{"formula": "monoclinic ruthenium tetraoxide", "sg": "#15", "case": "+0.8% uniaxial strain parallel to [001]", "xc": "r2SCAN+D3(BJ)", "a [Å]": 9.137, "cell length b [Å]": 4.302, "c-axis length [Å]": 8.338, "mass density [g/cm3]": 3.751, "⟨dNN⟩ [Å]": 1.688, "shortest center-to-vertex distance in the O coordination polyhedron [Å]": 1.688, "lab value": "unstrained RuO4 (monoclinic, C2/c): density = 3.29 g/cm³ (298 K)"}
{"formula": "monoclinic Zn2SnGeO6", "sg": "#12", "case": "-2% uniaxial strain parallel to [001]", "xc": "DFT (r2SCAN)", "longest Ge–X distance (X = first-shell neighbor) [Å]": 1.962, "average lateral strain [%]": 0.284}
{"formula": "ZrSnGeSi3N8", "sg": "R3m", "case": "+1.2% uniaxial strain along [0001]", "xc": "DFT (r2SCAN)", "a [Å]": 5.814, "c-axis length [Å]": 14.89, "mass density [g/cm3]": 5.472, "⟨dNN⟩ [Å]": 1.911, "shortest center-to-vertex distance in the Ge coordination polyhedron [Å]": 1.863, "longest Ge–X distance (X = first-shell neighbor) [Å]": 1.863}
{"formula": "rhombohedral elemental antimony", "case": "biaxially strained by -1.5% in the (0001) plane", "xc": "DFT (PBE)", "remark": "without LO-TO splitting", "highest Γ-point phonon frequency [cm-1]": 153, "lab value": "unstrained Sb (rhombohedral beta-phase (grey arsenic type), R-3m): highest zone-centre phonon = 149.2 cm⁻¹ (Raman spectroscopy)"}
{"formula": "tetragonal La2ScAlO6", "sg": "#123", "xc": "DFT (PBEsol)", "directionally averaged hole effective mass (harmonic mean) [m₀]": 0.744, "GH [GPa]": 70.17, "Young's modulus (Voigt–Reuss–Hill average) [GPa]": 187.0, "elastic stiffness constant C11 [GPa]": 358.2, "elastic stiffness constant C12 [GPa]": 97.19}
{"formula": "cubic SrTiO3", "sg": "Pm-3m", "case": "+2% uniaxial strain along [110]", "xc": "PET-OMat-S+D3(BJ) (machine-learned potential)", "atomic volume [Å3/atom]": 12, "lab value": "unstrained SrTiO3 (Pm-3m): volume = 11.85 Å³/atom (diffraction)"}
{"formula": "rhombohedral CoAg", "sg": "#166", "xc": "DFT-LDA", "D(E) averaged from about 0.2 eV below to about 0.2 eV above EF [states/eV per atom]": 1.213, "average vF [10⁵ m/s]": 3.024, "spin polarization P close to the Fermi level [%]": -74.73, "largest on-site spin moment [μ_B]": 1.624}
{"formula": "LiInTa2N4", "sg": "I-4m2", "xc": "PET-MAD-S 1.6 (machine-learned potential)", "elastic stiffness constant C44 [GPa]": 104.8, "Poisson's ratio (Hill)": 0.269, "longitudinal acoustic velocity (polycrystalline average) [km/s]": 6.285, "speed of sound (shear waves, polycrystal) [km/s]": 3.534, "θD from elastic constants [K]": 532.6}
{"formula": "BaSc2HfO6", "sg": "P4/mmm", "xc": "r2SCAN+rVV10", "directionally averaged hole effective mass (harmonic mean) [m₀]": 1.055}
{"formula": "Na4SbTaAs4", "sg": "I222", "xc": "DFT (PBE)", "me* [m₀]": 0.67}
{"formula": "HfZrO3Te", "case": "2D form, uniaxial strain of +2% parallel to the shortest primitive vector, no Poisson relaxation", "xc": "DFT (PBE)", "elastic strain energy [meV/atom]": 3.588, "σ2D (uniaxial, tensile positive) [N/m]": 2.722}
{"formula": "wurtzite AlAs", "sg": "P63mc", "xc": "MS2", "theoretical direct band gap [eV]": 2.304, "lab value": "AlAs (zinc blende, F-43m): smallest direct gap = 2.9 eV (photoresponse of surface barrier contact)"}
{"formula": "TaNiAl2", "sg": "I-4m2", "xc": "DFT-LDA", "D(E) averaged from about 0.2 eV below to about 0.2 eV above EF [states/eV per atom]": 0.751, "average vF [10⁵ m/s]": 3.194}
{"formula": "tetragonal Ba2TaSnO6", "sg": "#123", "case": "biaxially strained by +1.2% in the (100) plane", "xc": "DFT (PBEsol)", "c-axis length [Å]": 8.531, "mass density [g/cm3]": 7.538, "⟨dNN⟩ [Å]": 2.215, "shortest center-to-vertex distance in the Ba coordination polyhedron [Å]": 2.941, "longest Ba–X distance (X = first-shell neighbor) [Å]": 3.018, "strain perpendicular to the (100) plane [%]": -0.623}
{"formula": "Fe4Co3Ni", "sg": "P4/mmm", "case": "P4/mmm order with 50% unlike pairs", "xc": "DFT (PBE)", "magnetic moment [μ_B/atom]": 2.1}
{"formula": "rhombohedral BiSbSeTe2", "sg": "#160", "case": "at 6 GPa", "xc": "HSE06@PBE", "remark": "doubtful: the gap is so narrow that the bands may be crossed or inverted", "theoretical energy band gap [eV]": 0.0}